DFT results

## Cd2RbCsP2 (P-3m1), at the lattice parameters of CsKCd2P2
r²SCAN0 results
calculated smallest direct gap: 2.017 eV

## Al7P2As3Sb2 (R3m)
r2SCAN results
volume: 23.9 Å³/atom

## B1 AlN, (001) biaxial strain, ε = +1%
PBEsol results
volume: 8.4 Å³/atom
experiment: unstrained AlN (P63mc): volume 10.43 Å³/atom (diffraction)

## AlGa4P4Sb (Imm2), (001) biaxial strain, ε = -3%
LDA results
energy relative to the unstrained cell: 16.86 meV/atom
mean in-plane stress, positive in tension: -4.415 GPa

## Hg2Tl2RbCsS4 (P2)
PET-OMAD-S (machine-learned potential) results
formation energy: -0.54 eV/atom

## Ni2Se (Cmcm)
HSEsol results
calculated band gap: 0.00 eV

## stannite ZnAg2SiS4
PBEsol results
remark: doubtful
static dielectric constant: 9.5

## KGaSi (P63/mmc)
r2SCAN results
formation energy: -0.19 eV/atom